Task: estimate the HSEsol result for Hg2MoSe2 (space group R3m).
Answer: theoretical band-gap energy 0.4 eV

Q: What does HSE give for half-Heusler BiNiY?
A: The theoretical band-gap energy is 0.3 eV.

Q: What does HSE give for AuTeI (space group P2_1/c)?
A: The theoretical band-gap energy is 1.0 eV.
When it is measured, the optical gap is 0.9 eV (approximate value, spectral reflectance).

Q: What does r2SCAN+U give for Ni2MnTeO6 (space group R3)?
A: The theoretical band-gap energy is 1.8 eV.

Task: estimate the r²SCAN result for Cs2LiInF6 (space group P63mc).
Answer: theoretical band-gap energy 6.4 eV

Q: What does HSE give for HfBeRb2O4 (space group I-4)?
A: The theoretical band-gap energy is 5.2 eV.

Q: What does r²SCAN give for AuGd2 (space group Pnma)?
A: The theoretical band-gap energy is 0.0 eV.

Q: What does GGA-PBE give for BiYb3N (space group Pm-3m)?
A: The theoretical band-gap energy is 0.0 eV.

Q: What does HSE give for Lu3O4Cl (space group Cm)?
A: The theoretical band-gap energy is 5.3 eV.

Q: What does HSE give for GaRb2H3 (space group R3m)?
A: The theoretical band-gap energy is 2.5 eV.

Q: What does HSE give for double perovskite barium ytterbium niobate?
A: The theoretical band-gap energy is 4.5 eV.

Task: estimate the GGA-PBE result for zinc thioindate (space group Cmcm).
Answer: theoretical band-gap energy 0.2 eV
In the lab, ZnIn2S4 (layered) shows a band gap of 2.87 eV (300 K, E perpendicular to c, absorption).

Q: What does HSE give for CaSb2O4 (space group R-3m)?
A: The theoretical band-gap energy is 2.9 eV.

Q: What does r2SCAN+rVV10 give for TiCu2Br6 (space group C2/m)?
A: The theoretical band-gap energy is 0.8 eV.

Task: estimate the HSE result for CsGaTe3 (space group P21/c).
Answer: theoretical band-gap energy 2.0 eV

Task: estimate the r2SCANh result for NbYCa2O6 (space group R-3).
Answer: theoretical band-gap energy 5.3 eV

Q: What does HSE give for BaLuScO4 (space group Cmcm)?
A: The theoretical band-gap energy is 5.0 eV.

Q: What does r²SCAN give for CaIrBO5 (space group C2/c)?
A: The theoretical band-gap energy is 0.0 eV.

Task: estimate the HSE result for NbCrOF5 (space group P1).
Answer: theoretical band-gap energy 1.7 eV

Task: estimate the HSE result for tetraphosphorus hexasulfide (space group P2_1/m).
Answer: theoretical band-gap energy 2.9 eV

Q: What does r²SCAN give for chromium monoantimonide (space group P4/nmm)?
A: The theoretical band-gap energy is 0.0 eV.
When CrSb (P63/mmc) is measured, the band gap is 0 eV (metallic, no gap).

Task: estimate the GW (G0W0 from r2SCAN) result for WMoO6 (space group P3) (start: r²SCAN).
Answer: theoretical band-gap energy 3.7 eV

Q: What does HSE give for Pt2ZnMgO6 (space group R3)?
A: The theoretical band-gap energy is 3.6 eV.

Q: What does HSE give for CoSrOSe (space group P6_3mc)?
A: The theoretical band-gap energy is 3.0 eV.